InGaAlP₃ (space group Pmm2) by GGA-PBEsol → V/N 21.9 A^3/atom
PtNi₃GeSi₃ (space group Pm), pressure: 9 GPa by GGA-PBEsol → V/N 12.4 A^3/atom
TaW₂Mo₂ (space group Cm) by EAM (force field) → V/N 16.2 A^3/atom
TaWAs₂Cl₂ (space group P6̄m2), pressure: 4 GPa by PBE+D3(BJ) → V/N 17.3 A^3/atom
HfGeSi₂O₈ (space group I4̄m2) by MACE-MPA-0 (machine-learned potential) → V/N 10.3 A^3/atom
C (space group Fd-3m) by GGA-PBEsol → V/N 5.6 A^3/atom; vs experiment: volume 5.67 Å³/atom (303 K, diffraction)
CaF2-type CoSi₂, +2% [111] uniaxial strain by DFT-LDA → V/N 12.4 A^3/atom; vs experiment: unstrained CoSi2 (Fm-3m): volume 12.87 Å³/atom (diffraction)
TaVN₂ (space group P6̄m2) by r²SCAN → V/N 9.8 A^3/atom
NaP₂BiSe₆ (space group P2₁), +0.5% equibiaxial strain in (001) by GGA-PBE → V/N 27.0 A^3/atom
As₂Si₃O₉ (space group P6₃/m) by MACE-MPA-0+D3(BJ) (machine-learned potential) → V/N 13.8 A^3/atom
Sn₂Ge₂SSe₃ (space group Pm), pressure: 3 GPa by DFT-LDA → V/N 21.8 A^3/atom
AcN (space group P6₃mc) by r2SCAN+SOC → V/N 24.8 A^3/atom
elpasolite-type Cs₂AgInF₆ by PET-MAD-S 1.6+D3(BJ) (machine-learned potential) → V/N 18.4 A^3/atom
Sn₂Si₃Ge₅ (space group C2), -3% [100] uniaxial strain by GFN1-xTB (tight binding) → V/N 24.4 A^3/atom
Mn₂Ni₂Ta₂O₉ (space group P3̄c1) by PBE+U → V/N 11.4 A^3/atom
ZrSiO₄ (space group F4̄3m), -1.5% equibiaxial strain in (110) by rigid-ion Morse (force field) → V/N 24.1 A^3/atom; vs experiment: unstrained ZrSiO4 (I41/amd): volume 10.94 Å³/atom (diffraction)
MoSSe (space group P-6m2) by MACE-MPA-0+D3(BJ) (machine-learned potential) → V/N 19.0 A^3/atom
HgSnSeTe (space group Ima2) by TPSS → V/N 27.6 A^3/atom
K₅AuO₂I₂ (space group Pbam), pressure: 4 GPa by WC → V/N 24.2 A^3/atom; vs experiment: K5AuO2I2 (Pbam) at ambient pressure: volume 27.84 Å³/atom (diffraction)
AlF₃ (space group Cmcm) by PET-MAD-S 1.6 (machine-learned potential) → V/N 12.2 A^3/atom; vs experiment: volume 12.36 Å³/atom (diffraction)
CdHgSeTe (space group I4̄m2) by Stillinger-Weber (force field) → V/N 30.8 A^3/atom
W3NbS5Se3 (space group P3m1) by rev-vdW-DF2 → V/N 19.2 A^3/atom
AcH₂ (space group Fm3̄m), -2.25% [111] uniaxial strain by r²SCAN → V/N 17.0 A^3/atom
HfTe2 (space group P-3m1), at 8 GPa by DFT-LDA → V/N 24.1 A^3/atom